We ran rSCAN on sphalerite ZnTe and found that its volume is 28.3 A^3/atom. In experiments on it, the volume is 28.08 Å³/atom (diffraction).